When a sheet of TaSnTe4 (+3% biaxial strain in its plane) is calculated with PBEsol, the electron work function is 5.12 eV.
When the gallium nitride GaN is calculated with MACE-MPA-0 (machine-learned potential) (remark: without LO-TO splitting), the maximum zone-center phonon frequency (no LO-TO splitting) is 652 cm⁻¹. Experiment gives it a highest zone-centre phonon of 692 cm⁻¹ (300 K, inelastic x-ray scattering).
When the zirconium telluride ZrTe2 (P-3m1) (biaxial ε∥ = +1%, (0001) plane) is calculated with PBE+D3(BJ), the density of states within about 0.2 eV of the Fermi energy is 0.322 states/eV per atom, the mean carrier speed at the Fermi energy is 5.142 10⁵ m/s, the E_strain is 1.253 meV atom⁻¹ and the mean in-plane stress (negative in compression) is 0.844 GPa.
We ran PBEsol on the indium aluminum arsenide InAl5As6 (Pmm2) and found that its cell volume per atom is 23.6 Å^3/atom.
We ran PBEsol on As6BGa5 (Pmm2) and found that its ρ is 5.331 g/cm^3, its average nearest-neighbor distance ⟨dNN⟩ is 2.324 Å, its lattice parameter along the a axis is 3.887 Å, its unit-cell parameter b is 11.72 Å, its c-axis lattice parameter is 5.529 Å and its average nearest-neighbor distance at the 4-coordinate B site is 2.172 Å.
We ran CHGNet 0.3.0 (machine-learned potential) on the lithium bismuth niobium oxide Li2BiNbO6 (R3) and found that its cell volume per atom is 11.7 Å^3/atom.
When Ag2BLiN2 (I4/mmm) is calculated with LDA, the density of states within about 0.2 eV of the Fermi energy is 0.202 states/eV per atom.
We ran PBEsol on ZrSiO4 (P-6m2) (on the lattice of GeSiO4) and found that its me* is 0.68 mₑ.